Calculated properties

BeZrIrAl [F-43m] | HSEsol | calculated band gap: 0.88 eV
WTiRb2N4 [I-4] | PBEsol | calculated minimum direct band gap: 1.880 eV
Mo2RhNi [Pmmn] | PBEsol (remark: without LO-TO splitting) | highest Γ-point phonon frequency: 257 cm^-1
Co3HoB2 [P6/mmm] | MGGAC (remark: doubtful) | density of states N(E) averaged over approximately E_F ± 0.2 eV: 0.936 states/eV per atom | degree of spin polarisation around E_F: -69.73 %
C22H18O2 [P-1], at 0.5 gigapascals | rev-vdW-DF2 | calculated minimum direct band gap: 1.965 eV
AgHSe [Cc] | HSE06 | calculated minimum direct band gap: 1.578 eV | median ħω of optical transitions: 5.403 eV
SnZr4S10 [C2/m] | PET-OMAD-S+D3(BJ) (machine-learned potential) | average volume per atom: 20.6 Å³ per atom
C6H2Cl2O4 [P21/c], +2% biaxial strain in the (001) plane | r2SCAN+D3(BJ) | direction-averaged hole mass m_h (harmonic mean): 3.022 m_e | elastic strain energy: 0.835 meV/atom | direction-averaged in-plane stress σ_ip (positive for tension): 0.513 GPa
ZnCdPbSe3 [P3m1] | TASK | calculated band gap: 2.16 eV
AuAg3O6 [P1] | MACE-MPA-0 (machine-learned potential) | average volume per atom: 13.7 Å³ per atom
CH4N2Te [P21212] | HSE12s+SOC (remark: doubtful) | direction-averaged hole mass m_h (harmonic mean): 0.910 m_e
Pt5Y2P2 [P4/mmm], in the Y2Rh5P2 lattice | HSE06 | density of states N(E) averaged over approximately E_F ± 0.2 eV: 0.210 states/eV per atom
In5Au2 [C2/m] | PBEsol | enthalpy of formation: -0.08 eV per atom
C28H30O2S2 [P-1], at 3 gigapascals | r2SCAN+D3(BJ) | average volume per atom: 8.0 Å³ per atom [experiment: C28H30O2S2 (P-1) at ambient pressure: volume = 9.95 Å³/atom (293 K, diffraction)]
PbSi5 [Fmm2], at 2 GPa | PBEsol | average volume per atom: 23.4 Å³ per atom
La2YBiO4Te2 [Amm2] | MS-PBEl | enthalpy of formation: -2.45 eV per atom
Cu2CoBa [R-3m] | r2SCAN+SOC | net magnetic moment μ: 0.53 μB per atom
Al7P6Sb [Cm], at 1 gigapascals | HSE06 | calculated minimum direct band gap: 1.169 eV
Cs4RbAuO2Te [P4/mmm], on the lattice of Cs4RbAuO2Se | PBEsol | B_0: 25 GPa
K2Ag [P6/mmm] | LDA | enthalpy of formation: 0.23 eV per atom
ScPd2Ga4 [R-3m] | MACE-MPA-0 (machine-learned potential) (remark: without LO-TO splitting) | highest Γ-point phonon frequency: 225 cm^-1
C4H9NO2Te [P-1] | r2SCAN+D3(BJ)-ATM | average volume per atom: 9.7 Å³ per atom
Mg2GeO4 [P-3m1] | PBEsol | ε(0): 8.4
NbTaLa2O8 [P2] | MACE-MPA-0 (machine-learned potential) | B_0: 131 GPa